First-principles data

GaAs (P4/nmm) by rev-vdW-DF2 (remark: doubtful: the pseudopotential, basis or grid may have caused an error; without LO-TO splitting) => ω_max(Γ) 219 1/cm; vs experiment: GaAs (F-43m): highest zone-centre phonon 269 cm⁻¹ (far-infrared ellipsometry)
AlGa₂N₂P (P3m1) by r2SCAN meta-GGA (remark: without LO-TO splitting) => ω_max(Γ) 729 1/cm
W₇Cr₂V₃ (Immm), +3.6% biaxial strain in the (100) plane by PET-OMAD-S (machine-learned potential) (remark: without LO-TO splitting) => ω_max(Γ) 281 1/cm
Ga5P2AsBi2 (C2) by PET-OMat-S (machine-learned potential) (remark: without LO-TO splitting) => ω_max(Γ) 323 1/cm